Calculated properties

orthorhombic Ag5Ca2Zn5 in Pmmm, Sr on the Ca site (Sr_Ca) (next to 10 Ag and 8 Zn), sublattice concentration 1/4 | vdW-DF2 | N(E) within ~0.4 eV of EF: 0.433 states/eV per atom
cubic Rh2ScZr in Fm-3m, Hf on the Zr site (Hf_Zr), sublattice concentration 1/8 | r2SCAN+D3(BJ)-ATM+SOC | N(E) within ~0.4 eV of EF: 0.714 states/eV per atom
(010)-oriented monoclinic Mo3Ti4 surface in Cm, 7.9 Å slab | optPBE-vdW | N(E) within ~0.2 eV of EF: 1.276 states/eV per atom
triclinic Al4AsB2N2P3 in P1 | hybrid DFT (HSE06) | cell volume per atom: 14.1 Å³/atom
(010)-oriented monoclinic Bi2Ge2Se5 surface in Cm, 8.6 Å slab | TM | E_vac − E_CBM: 4.24 eV
trigonal Co2La6Pd in P-31m | PET-OMat-S (machine-learned potential) | C44: 5.61 GPa | Poisson's ratio νH in the Hill approximation: 0.331 | longitudinal wave velocity of the polycrystalline aggregate: 2.347 km/s | S-wave velocity of the polycrystalline material: 1.180 km/s | Debye temperature from elastic constants: 123.3 K
monoclinic Ga4InN5 in Cm, Mn on the Ga site (Mn_Ga) (site 3 of 4), sublattice concentration 1/12 | hybrid DFT (HSE06) (remark: doubtful) | calculated largest Eg near the Fermi energy: 1.418 eV | calculated energy separation between the highest filled and lowest empty states: 1.418 eV [expt.: Ga4InN5 (alloy, P63mc): band gap 2.58 eV (film, 51 nm, band-edge photoluminescence peak)]
VRuCoSi3 in R3m, neutral H interstitial, 24-atom cell | DFT (r2SCAN) | N(E) within ~0.4 eV of EF: 0.492 states/eV per atom
BeZnTe2 in Cm, (010) surface, 6.2 Å film | DFT (PBEsol) | calculated energy band gap: 1.24 eV
(010)-oriented monoclinic AlNbO4 surface in C2/c, 10.1 Å slab | LAK (remark: doubtful: it includes the strain energy of another functional's geometry) | surface formation energy: 1.43 J/m^2
tetragonal Mn2Pt9W in P4/mmm, neutral Pt vacancy (V_Pt) (site 1 of 4), 24-atom simulation cell | PBEsol+DMFT | largest long-lived d-shell local moment in the paramagnetic state: 4.015 Bohr magnetons | highest instantaneous on-site magnetic moment of the d electrons: 4.102 Bohr magnetons
RuPt3 in P4/mmm | MS-B86bl (remark: doubtful) | N(E) within ~0.2 eV of EF: 1.088 states/eV per atom